| compound | space group | case | theory | remark | result | experiment |
|---|---|---|---|---|---|---|
| 4H-Ge | P63/mmc, hexagonal | -4.5% biaxial strain in the (0001) plane, other dimensions held | GGA-PBE | - | min. optical phonon freq. at Γ (imag. as negative) 45.41 1/cm | - |
| Al2PtRh | P4/mmm, tetragonal | - | GGA-PBEsol | without LO-TO splitting | highest-frequency Γ mode without LO–TO splitting 390 1/cm | - |
| Fe2O5Ti | Cmc21, orthorhombic | +3% uniaxial strain along [100] | revPBE | - | magnetization M 0.00 μB per atom | - |
| Si5Sn7 | P3m1, trigonal | - | GGA-PBE | - | V/N 29.3 Å³/atom | - |
| Ti2Nb3CrN6 | P3m1 | +2% uniaxial strain along [11-20] | GGA-PBE | - | near-Fermi-level density of states (DOS, window half-width ≈ 0.4 eV) 0.431 states/eV per atom; spin polarization ratio near the Fermi energy -2.54 %; maximum local spin moment 2.114 μ_B | - |
| MnAs2O6 | P-31m | - | PBE0 | - | computed energy band gap 3.47 eV | - |
| SSiZr | P4/nmm, tetragonal | +2.4% biaxial strain in the (001) plane | GGA-PBE | - | computed energy band gap 0.00 eV | unstrained SSiZr (tetragonal layered, P4/nmm): band gap = 0 eV (metallic, no gap) |
| CGe | P3m1, trigonal | -3% biaxial strain in the (0001) plane | SevenNet-l3i5+D3(BJ) (machine-learned potential) | - | strain-induced change in total energy 32.87 meV atom⁻¹; average in-plane normal stress (+ tensile, − compressive) -15.72 GPa | - |